BEEF-vdW gives Al4HfZrN4 (P2/m) (remark: doubtful: the k-mesh, or the interpolation on it, may be too coarse) a highest zone-center phonon frequency of the computed cell of 608.2 1/cm.

HSE06 predicts that fluorite-type PtSn2 (remark: without LO-TO splitting) has a top zone-centre optical mode of 146 1/cm.

MACE-MPA-0 (machine-learned potential) predicts that MgZn3O4 (P-43m) (-1.5% uniaxial strain along [001]) has a V/N of 12.3 Å3/atom.

rVV10 predicts that TiSHI (R3m) (remark: without LO-TO splitting) has a top zone-centre optical mode of 908 1/cm.

PBEsol gives SrPt2Hg3 (P6/mmm) a unit-cell parameter a of 5.915 Å, a c of 4.357 Å, a volumetric mass density of 13.58 g/cm^3, an average nearest-neighbor distance of 2.876 Å, a shortest center-to-vertex distance in the Hg coordination polyhedron of 2.768 Å and a longest Hg–neighbour distance in the first coordination sphere of 2.958 Å.

MVS predicts that K3Al2GaSb3H3 (Cm) (remark: doubtful) has a reciprocal of the direction-averaged inverse hole effective mass of 0.294 m₀.

PBEsol gives AlIn3Se4 (Pm-3m) (remark: doubtful: the cell and its end members may not have kept one structure) an E_mix (ref. InSe and AlSe, both Fm-3m) of 35.21 meV per atom.

r²SCAN gives Mg8Sr3Er (P-4m2) a V/N of 29.9 Å3/atom.

In experiments on C (R-3m) at ambient pressure, the volume is 8.74 Å³/atom (diffraction). LDA gives rhombohedral graphite (C) (R-3m) (at 3 GPa) a V/N of 7.7 Å3/atom.

HSE06 predicts that PbZn3Te4 (R3m) (on the lattice of HgZn3Te4) has an average nearest-neighbor distance of 2.654 Å and a mean bond length between the Pb site and its 4 nearest neighbours of 3.029 Å.

PBEsol predicts that Pb2Ge3 (C2/m) has an elastic-constant Debye temperature T_D of 182.2 K.

HSE06 predicts that Ag2Ga2SSe3 (C2) (+1.6% biaxial strain in the (001) plane) has a calculated VBM–CBM gap of 1.53 eV.

AM05 gives Ta4GeSn3 (P-43m) (remark: doubtful: it includes the strain energy of another functional's geometry) an E_f of 1.55 eV atom⁻¹.

LDA gives Li2MgPbSe3S (P1) (remark: doubtful) an effective mass of electrons of 0.26 m₀.

PET-OMat-S (machine-learned potential) predicts that InGa5P6 (Pmm2) has an elastic-constant Debye temperature T_D of 386.1 K.

PBEsol+DMFT predicts that Rh2InSn3 (Fmm2) has a maximum long-time d-shell magnetic moment in the paramagnetic phase of 0.044 Bohr magnetons, a max. instantaneous d moment of 1.151 Bohr magnetons and a ratio of the quasiparticle effective mass to the band mass of 1.051.

PBEsol gives GeTiO4 (P2/c) a V/N of 9.7 Å3/atom.

PET-OMAD-S (machine-learned potential) gives Y2LiSb4 (P-4m2) a softest optical mode frequency at q = 0 (negative if unstable) of 60.12 1/cm.

PBEsol gives Pd2AuIn (P4/mmm) an incompressibility of 167 GPa.

HISS predicts that RhO2F6 (P-1) (at 4 GPa) has a highest spin magnetic moment among all atomic sites of 1.287 Bohr magnetons.

SOGGA gives MgZnSe2 (P-4m2) (at 4 GPa) a calculated min. direct gap of 1.994 eV.

r²SCAN gives CuAl2Se4 (I-42m) a V/N of 23.4 Å3/atom.

PBEsol predicts that Li2Ag2TiS4 (I-42m) has a single-crystal elastic constant C33 of 32.03 GPa, a single-crystal elastic constant C44 of 12.48 GPa, a ν_VRH of 0.285, a polycrystalline longitudinal elastic wave velocity v_l of 3.910 km/s, a speed of sound (shear waves, polycrystal) of 2.145 km/s and an elastic-constant Debye temperature T_D of 261.3 K.

HISS predicts that Mg2Pt4Ag2B (I4/mmm) has an electronic DOS in a window of about ±0.2 eV centered on the Fermi energy of 0.199 states/eV per atom.

r²SCAN-L gives YNbAl4 (F-43m) a V/N of 17.6 Å3/atom.

HSE12 gives W2TaSi2C5 (P3m1) an electronic DOS in a window of about ±0.2 eV centered on the Fermi energy of 0.197 states/eV per atom.

r²SCAN predicts that Cs2K2ZnSb2 (R-3m) has an E_f of -0.57 eV atom⁻¹.

In the lab, PdBi2 (α, C2/m) shows a band gap of 0 eV (a metal, no gap). PBEsol gives PdBi2 (Pa-3) a calculated VBM–CBM gap of 0.00 eV.

PET-MAD-S 1.6+D3(BJ) (machine-learned potential) predicts that CaBiS2Br (C2/m) has an incompressibility of 33 GPa.

PBEsol predicts that CaCuIn5 (P4/mmm) has a softest optical mode frequency at q = 0 (negative if unstable) of 56.80 1/cm, a phonon contribution to the basal-plane electrical resistivity at 300 K of 14.75 micro-ohm cm, a phonon-limited electrical resistivity ρ_c at 300 K of 18.69 micro-ohm cm, a dimensionless electron–phonon coupling λ_el-ph of 0.591 and an electron MFP at 300 K of 7.683 nm.

r²SCAN predicts that KGaS2 (I4/mcm) has a softest optical mode frequency at q = 0 (negative if unstable) of 89.87 1/cm.

HSE06 predicts that Be2CdHgSe4 (I-4) has a calculated min. direct gap of 2.234 eV.